First-principles data

Within PET-OMAD-S (machine-learned potential), trigonal InAl₂N₃ (space group P3m1) (external pressure of 3 GPa) is found to have a mean lattice thermal conductivity at 300 K of 79.21 W/(m K), a lattice thermal conductivity across the c axis at 300 K of 99.19 W/(m K), a lattice thermal conductivity along the c axis at 300 K of 39.24 W/(m K) and a mean lattice thermal conductivity at 300 K with a single isotope of each element of 79.66 W/(m K).
hexagonal Ga₄PN₃ (space group P6₃mc) was studied in GGA-PBEsol, where its mean lattice thermal conductivity at 300 K equals 52.58 W/(m K), its lattice thermal conductivity across the c axis at 300 K equals 47.04 W/(m K), its lattice thermal conductivity along the c axis at 300 K equals 63.64 W/(m K) and its mean lattice thermal conductivity at 300 K with a single isotope of each element equals 54.85 W/(m K).
Within r²SCAN, Mg2SeS (space group P-4m2) (4 + 4 superlattice) is found to have a mean lattice thermal conductivity at 300 K of 14.39 W/(m K), a lattice thermal conductivity across the c axis at 300 K of 17.02 W/(m K), a lattice thermal conductivity along the c axis at 300 K of 9.122 W/(m K) and a mean lattice thermal conductivity at 300 K with a single isotope of each element of 15.32 W/(m K).
wurtzite ZnTe ([1-100]–[11-20] shear strain: +1.12%) was studied in r²SCAN, where its mean lattice thermal conductivity at 300 K equals 15.83 W/(m K), its lattice thermal conductivity across the c axis at 300 K equals 16.05 W/(m K), its lattice thermal conductivity along the c axis at 300 K equals 15.38 W/(m K) and its mean lattice thermal conductivity at 300 K with a single isotope of each element equals 16.42 W/(m K). Experimentally, unstrained ZnTe (F-43m) has a thermal conductivity of 0.18 W/(cm K) (300 K, lattice part). Experimentally, unstrained ZnTe (cubic, F-43m) has a thermal conductivity of 0.18 W/(cm K) (300 K).
Within r²SCAN, Zn4SO3 (space group P-43m) (remark: doubtful) is found to have a mean lattice thermal conductivity at 300 K of 20.80 W/(m K).
BCT-ZnO was studied in PET-OMat-S (machine-learned potential) (remark: doubtful), where its mean lattice thermal conductivity at 300 K equals 24.61 W/(m K), its lattice thermal conductivity across the c axis at 300 K equals 23.67 W/(m K), its lattice thermal conductivity along the c axis at 300 K equals 26.49 W/(m K) and its mean lattice thermal conductivity at 300 K with a single isotope of each element equals 26.20 W/(m K). In the lab, ZnO (P63mc) shows a thermal conductivity of 60 W/(m K) (300 K) and a thermal conductivity of 54 W/(m K) (single crystal, along c, 300 K). In the lab, ZnO (wurtzite, P63mc) shows a thermal conductivity of 60 W/(m K) (in the basal plane).
Within PET-MAD-S 1.6 (machine-learned potential), tetragonal YNbO₄ (space group I4₁/amd) is found to have a mean lattice thermal conductivity at 300 K of 3.716 W/(m K), a lattice thermal conductivity across the c axis at 300 K of 3.272 W/(m K), a lattice thermal conductivity along the c axis at 300 K of 4.604 W/(m K) and a mean lattice thermal conductivity at 300 K with a single isotope of each element of 3.718 W/(m K).
Within PET-MAD-S 1.6+D3(BJ) (machine-learned potential), HfTiSi2O8 (space group C222) (-1.5% uniaxial strain along [010]) is found to have a mean lattice thermal conductivity at 300 K of 3.232 W/(m K) and a mean lattice thermal conductivity at 300 K with a single isotope of each element of 3.235 W/(m K).
orthorhombic SeO₂ (space group P2₁2₁2₁) was studied in GGA-PBEsol (remark: doubtful), where its mean lattice thermal conductivity at 300 K equals 1.343 W/(m K) and its mean lattice thermal conductivity at 300 K with a single isotope of each element equals 1.347 W/(m K).
cubic ZrRu₂Si (space group Fm-3m) (external pressure of 1.5 GPa) was studied in PET-MAD-S 1.6 (machine-learned potential), where its mean lattice thermal conductivity at 300 K equals 21.47 W/(m K) and its mean lattice thermal conductivity at 300 K with a single isotope of each element equals 24.27 W/(m K).
rhombohedral Sr₃N₂ (space group R-3c) was studied in PET-OMAD-S (machine-learned potential), where its mean lattice thermal conductivity at 300 K equals 2.681 W/(m K), its lattice thermal conductivity across the c axis at 300 K equals 2.498 W/(m K), its lattice thermal conductivity along the c axis at 300 K equals 3.048 W/(m K) and its mean lattice thermal conductivity at 300 K with a single isotope of each element equals 2.685 W/(m K).
Within GGA-PBEsol, rhombohedral BeCuP (space group R-3m) (remark: doubtful: two programs disagree under PBEsol) is found to have a mean lattice thermal conductivity at 300 K of 5.504 W/(m K), a lattice thermal conductivity along the c axis at 300 K of 4.471 W/(m K) and a mean lattice thermal conductivity at 300 K with a single isotope of each element of 5.530 W/(m K).
Within PET-MAD-S 1.6+D3(BJ) (machine-learned potential), tetragonal ordered Ga₀.₅Al₀.₅N (space group P4/mmm) (uniaxial [100] strain of -1.5%) is found to have a mean lattice thermal conductivity at 300 K of 26.06 W/(m K), a lattice thermal conductivity across the c axis at 300 K of 27.93 W/(m K), a lattice thermal conductivity along the c axis at 300 K of 22.31 W/(m K) and a mean lattice thermal conductivity at 300 K with a single isotope of each element of 26.27 W/(m K).
Within r²SCAN, rhombohedral NaScS₂ (space group R3m) is found to have a mean lattice thermal conductivity at 300 K of 5.923 W/(m K), a lattice thermal conductivity across the c axis at 300 K of 7.541 W/(m K), a lattice thermal conductivity along the c axis at 300 K of 2.687 W/(m K) and a mean lattice thermal conductivity at 300 K with a single isotope of each element of 5.945 W/(m K).
Within PET-OMat-S (machine-learned potential), tetragonal Ga₃PSb₂ (space group I-4m2) (external pressure of 1 GPa) is found to have a mean lattice thermal conductivity at 300 K of 14.55 W/(m K), a lattice thermal conductivity across the c axis at 300 K of 15.86 W/(m K) and a mean lattice thermal conductivity at 300 K with a single isotope of each element of 14.82 W/(m K).
trigonal BaBiSbO₆ (space group P312) was studied in PET-OMat-S (machine-learned potential), where its mean lattice thermal conductivity at 300 K equals 3.976 W/(m K), its lattice thermal conductivity across the c axis at 300 K equals 4.706 W/(m K), its lattice thermal conductivity along the c axis at 300 K equals 2.515 W/(m K) and its mean lattice thermal conductivity at 300 K with a single isotope of each element equals 3.991 W/(m K).
Within PET-OMat-S (machine-learned potential), tetragonal ordered Mg₀.₂₅Zn₀.₇₅O (space group P-4m2) ((001)-plane biaxial strain: +2%) is found to have a mean lattice thermal conductivity at 300 K of 26.72 W/(m K), a lattice thermal conductivity across the c axis at 300 K of 28.05 W/(m K), a lattice thermal conductivity along the c axis at 300 K of 24.06 W/(m K) and a mean lattice thermal conductivity at 300 K with a single isotope of each element of 28.36 W/(m K).
Within GGA-PBEsol, HgTe (space group F-43m) (+1% biaxial strain in the (110) plane) (remark: doubtful) is found to have a mean lattice thermal conductivity at 300 K of 2.326 W/(m K) and a mean lattice thermal conductivity at 300 K with a single isotope of each element of 2.336 W/(m K). In experiments on HgTe (F-43m), the thermal conductivity is 2 W/(m K) (298 K, undoped).
cubic NaBaSb (space group F-43m) was studied in r²SCAN, where its mean lattice thermal conductivity at 300 K equals 1.595 W/(m K) and its mean lattice thermal conductivity at 300 K with a single isotope of each element equals 1.599 W/(m K).
SrO (space group P63/mmc) was studied in PET-OMAD-S (machine-learned potential), where its mean lattice thermal conductivity at 300 K equals 7.853 W/(m K), its lattice thermal conductivity across the c axis at 300 K equals 7.379 W/(m K), its lattice thermal conductivity along the c axis at 300 K equals 8.801 W/(m K) and its mean lattice thermal conductivity at 300 K with a single isotope of each element equals 7.877 W/(m K). When SrO (Fm-3m) is measured, the thermal conductivity is 10 W/(m K) (ceramic, 298 K) and the thermal conductivity is 12 W/(m K) (300 K). When SrO (rocksalt, Fm-3m) is measured, the thermal conductivity is 0.12 W/(cm K), or 12 W/(m K) (298 K).
tetragonal Si₃GeSn₂ (space group I-4m2) ((001)-plane biaxial strain: +2%) was studied in PET-OMat-S (machine-learned potential), where its mean lattice thermal conductivity at 300 K equals 41.68 W/(m K), its lattice thermal conductivity across the c axis at 300 K equals 47.41 W/(m K) and its mean lattice thermal conductivity at 300 K with a single isotope of each element equals 51.77 W/(m K).
Within PET-OMAD-S (machine-learned potential), trigonal Al₆N₅P (space group P31m) ((0001)-plane biaxial strain: +2.4%) is found to have a mean lattice thermal conductivity at 300 K of 47.73 W/(m K), a lattice thermal conductivity across the c axis at 300 K of 44.47 W/(m K), a lattice thermal conductivity along the c axis at 300 K of 54.24 W/(m K) and a mean lattice thermal conductivity at 300 K with a single isotope of each element of 47.75 W/(m K).
CdSb-type ZnAs was studied in PET-MAD-S 1.6 (machine-learned potential), where its mean lattice thermal conductivity at 300 K equals 3.371 W/(m K) and its mean lattice thermal conductivity at 300 K with a single isotope of each element equals 3.388 W/(m K). Measurements on it find a thermal conductivity of 2 W/(m K) (295 K, total conductivity measured at 2-400 K).
trigonal AlAg₂InO₄ (space group P-3m1) was studied in r²SCAN (remark: doubtful), where its mean lattice thermal conductivity at 300 K equals 15.20 W/(m K), its lattice thermal conductivity across the c axis at 300 K equals 14.33 W/(m K) and its mean lattice thermal conductivity at 300 K with a single isotope of each element equals 15.30 W/(m K).